hexagonal Ti2Nb3N5 [P-6m2] by PET-OMat-S (machine-learned potential) → formation energy -1.29 eV per atom
α-Si3N4 [P31c], +4.5% shear strain between [1-100] and [0001] by PBE → mean distance to the nearest neighbour 1.738 Å, shortest distance from Si to its first shell of neighbours 1.722 Å, longest distance from Si to its first shell of neighbours 1.772 Å
trigonal Ga4TeSeS2 [P3m1], +0.8% biaxial strain in the (0001) plane by PET-MAD-S 1.6+D3(BJ) (machine-learned potential) → volume 24.4 Å³ per atom
rhombohedral InGaS2 [R3m] by PBE+D3(BJ) → bulk modulus 32 GPa
L12 FePd3 by optB88-vdW → net magnetic moment 1.07 μB per atom [expt.: saturation moment per atom = 1.1 μB (Cu3Au type, polycrystal, atomically ordered, extrapolated to 0 K, magnetisation)]
BiScSeTe2, sheet by r2SCAN (remark: doubtful) → electron affinity 4.96 eV
hexagonal Nb2FeCo3 [P6_3/mmc] by PBEsol → net magnetic moment 0.36 μB per atom
orthorhombic Ni2GeSi [Pmn2_1] by PBE → formation energy -0.40 eV per atom
hexagonal WMoSe4 [P-6m2] by optB88-vdW → theoretical band gap 0.93 eV [expt.: Mo0.5W0.5Se2 (monolayer, P63/mmc): optical gap = 1.65 eV (monolayer, 12 K, photoluminescence)]
trigonal MnZnS2 [P-3m1] by PET-OMat-S (machine-learned potential) (remark: not the ground state) → elastic constant C44 7.74 GPa, Poisson's ratio (Hill average) 0.408, longitudinal speed of sound in a polycrystal 4.684 km/s, transverse speed of sound in a polycrystal 1.847 km/s, elastic Debye temperature 241.5 K
monoclinic SnSSe [P2/m], +1% uniaxial strain along [001] by PBE+D3(BJ) (remark: without LO-TO splitting) → highest zone-center phonon frequency 300 cm⁻¹
rhombohedral Ba2OTe [R-3m] by r2SCAN (remark: doubtful: it includes the strain energy of another functional's geometry) → formation energy -2.24 eV per atom
Hf2TaC3 [C2/m], C2/m order with 44% unlike pairs by PBEsol → volume 11.8 Å³ per atom
CuCd [Pm-3m], +0.5% biaxial strain in the (001) plane by LAK → theoretical band gap 0.00 eV
trigonal WMoSe2Te2 [P3m1] by PBE+rVV10L → volume 23.0 Å³ per atom
hexagonal ScN [P6_3mc], on the lattice of InN by PET-OMAD-S (machine-learned potential) → elastic constant C44 65.19 GPa, Poisson's ratio (Hill average) 0.249, longitudinal speed of sound in a polycrystal 7.506 km/s, transverse speed of sound in a polycrystal 4.340 km/s, elastic Debye temperature 574.8 K [expt.: unstrained ScN (Fm-3m): Debye temperature = 721 K]
HfZrGe2O8 [I-4], +3% biaxial strain in the (001) plane, other dimensions held by LAK → theoretical smallest direct gap 4.313 eV
tetragonal CaZrO2I2 [P4mm], at 2 GPa by PBE+D3(BJ) → volume 20.9 Å³ per atom
tetragonal Cu2AlGaS4 [I-4] by PET-OMAD-S (machine-learned potential) → volume 18.2 Å³ per atom
rhombohedral Zn2HfSnO6 [R3], -1% uniaxial strain along [0001] by PBE → hole mass (harmonic mean over directions) 3.534 m_e, energy relative to the unstrained cell 0.731 meV/atom, uniaxial stress, positive in tension -1.784 GPa
monoclinic Li2FeV3O10 [Pm] by PBE+U → net magnetic moment 0.31 μB per atom
monoclinic SnWSe4 [P2/m] by r²SCAN+rVV10 (remark: doubtful: it includes the strain energy of another functional's geometry) → formation energy -0.33 eV per atom
orthorhombic SnSiO4 [C222_1] by PBE → hole mass (harmonic mean over directions) 4.059 m_e
BC8 Sn, +1% uniaxial strain along [001] by rev-vdW-DF2 → volume 34.2 Å³ per atom [expt.: unstrained Sn (I41/amd): volume = 27.05 Å³/atom (diffraction)]
PbCdS2 [P4/mmm], at 1.5 GPa by CHGNet 0.3.0 (machine-learned potential) → volume 23.7 Å³ per atom
tetragonal Sr3CoFe2O6 [P4/mmm] by SevenNet-l3i5 (machine-learned potential) → bulk modulus 94 GPa
orthorhombic Cd5Hg2SeTe6 [Imm2] by PET-OMAD-S+D3(BJ) (machine-learned potential) → formation energy -0.23 eV per atom
orthorhombic CaAl2HfO6 [Imm2], -1.2% uniaxial strain along [100] by HSE06@PBE → theoretical smallest direct gap 6.149 eV
AlN [F-43m], +2% biaxial strain in the (111) plane, other dimensions held by MEAM (force field) (remark: without LO-TO splitting) → highest zone-center phonon frequency 743 cm⁻¹ [expt.: AlN (F-43m): highest zone-centre phonon = 646 cm⁻¹ (film, infrared spectroscopic ellipsometry)]
simple cubic Sb, at 8 GPa by PBE+D3(BJ) → volume 25.9 Å³ per atom [expt.: Sb (Pm-3m) at ambient pressure: volume = 31.55 Å³/atom (diffraction)]
tetragonal MoHfCN [P4/mmm] by PBEsol → formation energy -0.75 eV per atom
Sb2SeTe2, nanosheet by PBEsol (remark: doubtful) → electron affinity 4.65 eV